* InAl$_{4}$Se$_{7}$ [Pmn2$_{1}$, orthorhombic]: HSE calculated minimum vertical gap between the valence and conduction bands 1.20 eV
* Ag$_{3}$AuSe$_{2}$ [R32, rhombohedral]: HSE calculated minimum vertical gap between the valence and conduction bands 1.19 eV, calculated band gap in the presence of spin-orbit coupling 0.53 eV, calculated lowest direct bandgap including spin-orbit interaction 1.16 eV [expt.: Ag3AuSe2 (I4132): band gap = 0.9 eV (powder, diffuse reflectance)]
* C$_{7}$H$_{13}$IO$_{5}$ [C2, monoclinic]: HSE calculated minimum vertical gap between the valence and conduction bands 5.01 eV, calculated band gap in the presence of spin-orbit coupling 4.79 eV, calculated lowest direct bandgap including spin-orbit interaction 4.90 eV
* FrBeF$_{3}$ [Pnma, orthorhombic]: HSE calculated minimum vertical gap between the valence and conduction bands 8.30 eV, calculated band gap in the presence of spin-orbit coupling 7.96 eV, calculated lowest direct bandgap including spin-orbit interaction 7.96 eV
* C4H3BrClN3 [P21/c]: HSE calculated minimum vertical gap between the valence and conduction bands 4.27 eV, calculated band gap in the presence of spin-orbit coupling 4.13 eV
* Ag$_{2}$TeSe$_{2}$S [Cmc2$_{1}$, orthorhombic]: r2SCAN+rVV10 calculated minimum vertical gap between the valence and conduction bands 1.42 eV, calculated band gap in the presence of spin-orbit coupling 1.30 eV
* Ag5InF8 [I-4]: HSE calculated minimum vertical gap between the valence and conduction bands 2.06 eV, calculated band gap in the presence of spin-orbit coupling 1.84 eV
* C$_{15}$H$_{8}$OCl$_{4}$ [P1, triclinic]: HSE calculated minimum vertical gap between the valence and conduction bands 3.09 eV, calculated band gap in the presence of spin-orbit coupling 2.99 eV
* FePdBr$_{4}$ [I$\bar{4}$, tetragonal]: HSE calculated minimum vertical gap between the valence and conduction bands 2.34 eV
* CsZr$_{2}$(AsO$_{4}$)$_{3}$ [R$\bar{3}$c, rhombohedral]: r²SCAN calculated minimum vertical gap between the valence and conduction bands 5.41 eV
* Er$_{4}$(Te$_{4}$O$_{10}$)(SO$_{4}$)$_{4}$ [P$\bar{1}$, triclinic]: HSE (remark: 4f levels left out) calculated minimum vertical gap between the valence and conduction bands 5.17 eV, calculated band gap in the presence of spin-orbit coupling 5.14 eV, calculated lowest direct bandgap including spin-orbit interaction 5.14 eV
* RbCrP$_{2}$S$_{7}$ [C2, monoclinic]: HSE calculated minimum vertical gap between the valence and conduction bands 3.13 eV
* CdCl6Li2Mg [R3, rhombohedral]: HSE calculated minimum vertical gap between the valence and conduction bands 5.46 eV, calculated band gap in the presence of spin-orbit coupling 5.37 eV
* Ce(CO3)F [P-62c]: HSE calculated minimum vertical gap between the valence and conduction bands 4.63 eV
* Li$_{10}$ZnP$_{4}$S$_{16}$ [P1, triclinic]: HSE calculated minimum vertical gap between the valence and conduction bands 3.83 eV, calculated band gap in the presence of spin-orbit coupling 3.83 eV
* AlOCl [Pmmn, orthorhombic]: HSE calculated minimum vertical gap between the valence and conduction bands 7.61 eV, calculated band gap in the presence of spin-orbit coupling 7.42 eV
* NH4ScF4 [Pnma]: r2SCAN+rVV10 calculated minimum vertical gap between the valence and conduction bands 6.99 eV
* TlEu(SO$_{4}$)$_{2}$ [P2/c, monoclinic]: HSE calculated minimum vertical gap between the valence and conduction bands 2.73 eV
* Co$_{2}$Mn(PO$_{4}$)$_{2}$ [P2$_{1}$/c, monoclinic]: HSE calculated minimum vertical gap between the valence and conduction bands 4.51 eV
* Ga2Br2Cl [P-1]: r2SCAN+rVV10 calculated minimum vertical gap between the valence and conduction bands 2.17 eV
* CaGa2SnO6 [R-3]: HSE calculated minimum vertical gap between the valence and conduction bands 5.16 eV, calculated band gap in the presence of spin-orbit coupling 4.97 eV, calculated lowest direct bandgap including spin-orbit interaction 5.15 eV
* BaGaPO [P3m1, trigonal]: HSE calculated minimum vertical gap between the valence and conduction bands 2.45 eV, calculated band gap in the presence of spin-orbit coupling 2.38 eV
* C$_{5}$H$_{5}$N$_{5}$O$_{5}$ [C2/c, monoclinic]: HSE calculated minimum vertical gap between the valence and conduction bands 2.33 eV, calculated band gap in the presence of spin-orbit coupling 2.26 eV
* RbIBr$_{2}$ [P6$_{3}$/mmc, hexagonal]: HSE calculated minimum vertical gap between the valence and conduction bands 2.95 eV, calculated band gap in the presence of spin-orbit coupling 2.69 eV, calculated lowest direct bandgap including spin-orbit interaction 2.69 eV
* YAgTeS [P2$_{1}$, monoclinic]: r2SCAN+rVV10 calculated minimum vertical gap between the valence and conduction bands 1.06 eV, calculated band gap in the presence of spin-orbit coupling 1.00 eV
* C$_{8}$H$_{20}$N$_{2}$O$_{10}$ [P2$_{1}$/c, monoclinic]: HSE calculated minimum vertical gap between the valence and conduction bands 5.58 eV, calculated band gap in the presence of spin-orbit coupling 5.58 eV
* NiTeO$_{3}$ [Pnma, orthorhombic]: HSE calculated minimum vertical gap between the valence and conduction bands 3.82 eV, calculated band gap in the presence of spin-orbit coupling 3.78 eV
* Ba$_{2}$YAuO$_{6}$ [Fm$\bar{3}$m, cubic]: HSE calculated minimum vertical gap between the valence and conduction bands 3.39 eV, calculated band gap in the presence of spin-orbit coupling 3.32 eV, calculated lowest direct bandgap including spin-orbit interaction 3.32 eV
* NaBaCdAs$_{2}$ [C2/m, monoclinic]: HSE calculated minimum vertical gap between the valence and conduction bands 0.57 eV, calculated band gap in the presence of spin-orbit coupling 0.46 eV, calculated lowest direct bandgap including spin-orbit interaction 0.56 eV
* Na2PSeS2 [C2/m]: HSE calculated minimum vertical gap between the valence and conduction bands 3.84 eV, calculated band gap in the presence of spin-orbit coupling 3.53 eV
* Tl$_{2}$UZrO$_{6}$ [Fm$\bar{3}$m, cubic]: HSE calculated minimum vertical gap between the valence and conduction bands 2.07 eV, calculated band gap in the presence of spin-orbit coupling 1.92 eV, calculated lowest direct bandgap including spin-orbit interaction 1.92 eV
* Rb$_{2}$LiLaCl$_{6}$ [Fm$\bar{3}$m, cubic]: HSE calculated minimum vertical gap between the valence and conduction bands 6.38 eV, calculated band gap in the presence of spin-orbit coupling 6.31 eV